Calculated properties

| crystal | space group | system | theory | remark | result | experiment |
|---|---|---|---|---|---|---|
| CuGa<sub>2</sub>AsS<sub>2</sub> | #119 | - | DFT-r2SCAN | - | density ρ 4.74 g/cc; E<sub>hull</sub> (compound itself excluded from the hull) 39 meV atom⁻¹ | - |
| Y5In2O2 | Imma | - | isotropic Eliashberg theory in r2SCAN | - | T<sub>c</sub> (iso. Eliashberg, r2SCAN, incl. any SOC correction) 0.0 K | - |
| Ba<sub>2</sub>CaO<sub>3</sub> | #164 | - | DFT-r2SCAN | - | enthalpy of formation -2.8 eV per atom | - |
| LiPbP3O9 | P-1 | - | r2SCANh | - | calculated band gap 6.0 eV | - |
| Cd<sub>2</sub>SeS | #156 | (11-20) surface plane | DFT-r2SCAN | - | IP 6.1 eV | - |
| Pd<sub>2</sub>InAl | #123 | - | DFT-r2SCAN | - | line resistivity at 8 nm linewidth and 300 K (square cross-section, r2SCAN with any spin-orbit coupling correction) 19.5 μΩ-cm; r2SCAN Drude scattering time τ of electrons at 300 K, including any SOC correction 10.1 fs; Ziman resistivity ρ<sub>e</sub>-ph at T = 77 K 1.67 μΩ-cm; Drude plasma frequency from r2SCAN, SOC-corrected where applicable 7.52 eV; r2SCAN phonon-limited temperature coefficient of resistivity α at 300 K with any correction for spin-orbit coupling 0.350 % per K; maximum-to-minimum directional resistivity ratio from r2SCAN with any spin-orbit coupling correction 1.12 | - |
| BaBe<sub>2</sub>(BO<sub>3</sub>)<sub>2</sub> | #70 | - | DFT-r2SCAN | - | elastic shear modulus 40 GPa; Young's modulus of elasticity 105 GPa | - |
| lithium metathiogermanate | #36 | - | DFT-r2SCAN | - | magnetic moment per atom 0.0 μB/atom | - |
| rock-salt strontium polonide | - | - | DFT-r2SCAN | - | density ρ 6.11 g/cc; E<sub>hull</sub> (compound itself excluded from the hull) -370 meV atom⁻¹; atomization energy per atom 3.76 eV per atom | density 6.3 g/cm³ (halite type) |
| Sc<sub>2</sub>GeTe<sub>4</sub> | #12 | temperature: 300 | DFT-r2SCAN | - | r2SCAN Boltzmann-transport lattice thermal conductivity κ<sub>l</sub> along the best-conducting direction at 300 K 1.28 W/mK; direction-averaged phonon thermal conductivity of the isotopically pure crystal at 300 K from the Boltzmann transport equation with r2SCAN 0.96 W/mK; four-phonon scattering fraction for heat-carrying modes at 300 K from the Boltzmann transport equation with r2SCAN 20.0 %; phonon mean free path at 50% cumulative lattice thermal conductivity at 300 K (BTE, r2SCAN) 10.3 nm; κ<sub>L</sub> along a at 300 K (BTE, r2SCAN) 0.68 W/mK; κ<sub>L</sub> along b at 300 K (r2SCAN, phonon BTE) 1.28 W/mK | - |
| ScTiSb | #129 | - | DFT-r2SCAN | - | elastic shear modulus 48 GPa; Young's modulus of elasticity 124 GPa | - |
| LaB2C2 | P4/mbm | - | DFT-PBEsol | - | density ρ 5.41 g/cc; E<sub>hull</sub> (compound itself excluded from the hull) -75 meV atom⁻¹; D(E<sub>F</sub>) 0.19 per eV per atom | - |
| SmNiSb<sub>2</sub> | #129 | - | Meep, on r2SCAN | - | wire-grid polarizer extinction ratio at 365 nm 23.5 dB; 365 nm transmittance as a wire-grid polarizer 65 % | - |
| YIrGe | #62 | - | DFT-r2SCAN | - | V/N 19 Å^3/atom | - |
| Nd3NSe3 | Pnma | - | an independent-particle absorption spectrum (r2SCAN, shifted to HSE06's gap) | 4f levels left out | calculated energy of the absorption threshold above the fundamental gap 0.48 eV; birefringence Δn at 589 nm 0.003; refractive index at a wavelength of 589 nm 2.98 | - |
| CaCl2-type platinum dioxide | - | - | HSE06, with r2SCAN's spin-orbit correction | - | calculated photodiode E<sub>g</sub> 2.02 eV | - |
| BiInTe | #62 | (301) surface plane | DFT-r2SCAN | perhaps lowered by a distortion | surface energy σ 0.4 J/m² | - |
| PbTe<sub>3</sub> | #11 | - | DFT-HSE06 | - | calculated band gap 0.5 eV | - |
| NaSbS2 | C2/m | - | DFT-HSE06 | - | calculated E<sub>g</sub>^dir 0.77 eV | NaSbS2 (alloy, Fm-3m): smallest direct gap 2.0 eV (film, optical absorption) |
| HoRhGe | #62 | - | DFT-r2SCAN | - | enthalpy of formation -1.1 eV per atom | - |
| SrHf(BO3)2 | R-3 | - | PBE0 | - | calculated E<sub>g</sub>^dir 7.91 eV; density ρ 5.23 g/cc; E<sub>hull</sub> (compound itself excluded from the hull) -14 meV atom⁻¹ | - |
| LiBSe<sub>2</sub> | #122 | - | DFT-HSE06 | - | calculated band gap 2.8 eV | - |
| Nd<sub>2</sub>Pt<sub>8</sub>Si | #38 | (031) surface plane | DFT-r2SCAN | - | surface energy σ 1.7 J/m² | - |
| Gd<sub>3</sub>InO<sub>6</sub> | #148 | - | DFT-r2SCAN | - | density ρ 7.53 g/cc; E<sub>hull</sub> (compound itself excluded from the hull) 8 meV atom⁻¹; atomization energy per atom 6.39 eV per atom | - |
| TlTcO<sub>3</sub> | #221 | - | DFT-r2SCAN | - | magnetic moment per atom 0.0 μB/atom | - |
| Hf<sub>4</sub>CuSi<sub>4</sub> | #12 | (112) surface plane | DFT-r2SCAN | - | vacuum work function 4.2 eV | - |
| SnGeO<sub>4</sub> | #82 | - | DFT-HSE06 | - | calculated E<sub>g</sub>^dir 4.81 eV | - |
| K<sub>3</sub>SiTe<sub>3</sub> | #12 | - | r2SCAN+rVV10 | - | enthalpy of formation -1.0 eV per atom | - |
| InGa<sub>3</sub>O<sub>6</sub> | #8 | - | DFT-r2SCAN | - | r2SCAN Boltzmann-transport lattice thermal conductivity κ<sub>l</sub> along the best-conducting direction at 300 K 15.07 W/mK | - |
| beta-magnesium pyrophosphate | #12 | - | DFT-HSE06 | - | magnetic moment per atom 0.0 μB/atom | - |
| Mg<sub>4</sub>W<sub>2</sub>O<sub>9</sub> | #15 | - | r2SCAN+U | - | calculated Kane energy parameter of the lowest vertical band-to-band transition 0.00 eV; calculated energy of the absorption threshold above the fundamental gap 0.33 eV; birefringence Δn at 589 nm 0.183; refractive index at a wavelength of 589 nm 2.11 | - |
| Sb<sub>4</sub>Se<sub>3</sub>S<sub>3</sub> | #11 | - | a thermal average over PBEsol's bands (fitted to HSE06's, with spin-orbit coupling) | - | valence-band conductivity effective mass based on HSE06 bands 1.263 mₑ | - |